monoclinic GeI₂Cl₂ (space group C2/c) was studied in HSE, where its theoretical Eg^dir equals 3.62 eV and its theoretical fundamental gap including spin–orbit effects equals 3.32 eV.

brenkite (Ca₂(CO₃)F₂) was studied in HSE, where its theoretical Eg^dir equals 7.41 eV.

Within HSE, hausmannite (manganomanganic oxide) is found to have a theoretical Eg^dir of 2.81 eV.

orthorhombic CaMoO₃ (space group Pnma) was studied in r²SCANh, where its theoretical Eg^dir equals 1.04 eV, its mass per unit volume equals 5.17 g cm⁻³ and its energy above the convex hull of competing phases equals 18 meV/atom. When it is measured, the density is 5.171 g/cm³ (perovskite type, X-ray cell volume).

Within HSE, Cs2KSbF6 (space group Fm-3m) is found to have a theoretical Eg^dir of 5.50 eV.

monoclinic InAlTe₃ (space group Cc) was studied in HSEsol, where its theoretical Eg^dir equals 1.86 eV, its mass per unit volume equals 5.24 g cm⁻³ and its energy above the convex hull of competing phases equals 1 meV/atom.

Within HSE, AgAsTeO6 (space group P-31c) is found to have a theoretical Eg^dir of 2.11 eV.

chalcopyrite-type zinc silicon diphosphide was studied in HSE, where its theoretical Eg^dir equals 1.99 eV. In the lab, ZnSiP2 (I-42d) shows a smallest direct gap of 2.98 eV (chalcopyrite, A transition, pseudodirect material).

defect chalcopyrite mercury selenogallate (space group I4̄) was studied in HSE, where its theoretical Eg^dir equals 1.86 eV and its theoretical fundamental gap including spin–orbit effects equals 1.71 eV. In experiments on it, the smallest direct gap is 1.95 eV (thiogallate, 300 K, optical) and the band gap is 1.95 eV.

Within HSE, orthorhombic caesium tellurate (space group Pnma) is found to have a theoretical Eg^dir of 4.92 eV.

Within HSE, Pr2Mo4O15 (space group P-1) (remark: 4f levels left out) is found to have a theoretical Eg^dir of 4.44 eV.

Within HSE, monoclinic Ag₂I₃Br (space group P2₁/m) is found to have a theoretical Eg^dir of 1.32 eV.